First-principles data

BiIn2GaSe6 [R3, #146] | PBE0@PBE | calculated direct band gap 2.099 eV
beta-silver monoiodide | r²SCAN | calculated direct band gap 1.842 eV [experiment: band gap 2.8 eV]
vysotskite (palladium monosulfide) | HSE03 | calculated direct band gap 0.855 eV [experiment: band gap 1.6 eV]
BaMg2P2 [P-3m1, #164], (10-10) biaxial strain, ε = -1.2% | GW (G0W0 from LDA) | calculated direct band gap 2.522 eV